Calculated properties

1. scotlandite (lead sulfite): r²SCAN shifted to the HSE06 gap + spin-orbit coupling refractive index at long wavelengths 2.08, electronic permittivity 4.32, refractive index at 589 nm 2.14, birefringence at long wavelengths 0.040, birefringence at 589 nm 0.059, Abbe number 22 [lab value: refractive index 2.052 (at 589 nm, immersion liquids)]